rocksalt sodium fluoride | LDA | volume 11.6 Å³/atom [experiment: volume = 12.49 Å³/atom (341 K, diffraction)]
PbCdSe₂ [R3̄m, No. 166] | PBE | volume 26.6 Å³/atom